DFT results

Compound & Symmetry & Case & Theory & Remark & ω_max(Γ) [cm⁻¹] & observed \\
\hline
Cs4PtPd & R-3m & - & PET-OMat-S (machine-learned potential) & without LO-TO splitting & 56 & - \\
Ge3Si & P-6m2, hexagonal & +3% uniaxial deformation along [0001] & PET-OMAD-S (machine-learned potential) & without LO-TO splitting & 383 & - \\
lithium calcium gallium arsenide LiCaGaAs2 & P3m1, trigonal & biaxially strained by -3.6% in the (0001) plane, cell otherwise fixed & DFT (PBE) & without LO-TO splitting & 408 & - \\
low quartz (SiO2) & - & biaxially strained by +3% in the (0001) plane & DFT (PBE) & without LO-TO splitting & 1145 & unstrained SiO2 (P3221): highest zone-centre phonon 1157 cm⁻¹ (1.5 K, infrared reflectivity fit) \\
cadmium zinc telluride CdZnTe2 & P-4m2, tetragonal & - & CHGNet 0.3.0 (machine-learned potential) & without LO-TO splitting & 127 & - \\
GaAl2AsSb2 & Imm2, orthorhombic & at 1.5 gigapascals & DFT (r2SCAN) & without LO-TO splitting & 362 & - \\
zirconium niobium silicide ZrNbSi2 & Pmmm, orthorhombic & - & PET-OMat-S (machine-learned potential) & without LO-TO splitting & 389 & - \\
TiWAl6 intermetallic & C2/m, monoclinic & - & PET-MAD-S 1.6 (machine-learned potential) & without LO-TO splitting & 380 & - \\
rutile (TiO2) & - & biaxially strained by +2.25% in the (001) plane, cell otherwise fixed & DFT (PBE) & without LO-TO splitting & 720 & unstrained TiO2 (rutile, P42/mnm): highest zone-centre phonon 826 cm⁻¹ (B2g, highest Raman-active mode) \\
wurtzite GaSb & P6_3mc, hexagonal & - & DFT (PBE) & without LO-TO splitting & 213 & GaSb (F-43m): highest zone-centre phonon 226 cm⁻¹ (by Raman scattering, on a bulk sample) \\
ThGa2 intermetallic & P6/mmm, hexagonal & biaxially strained by -1.5% in the (0001) plane & DFT (PBEsol) & without LO-TO splitting & 285 & - \\
calcium magnesium nitride CaMg2N2 & P-3m1, trigonal & - & PBE+D3(BJ) & without LO-TO splitting & 503 & - \\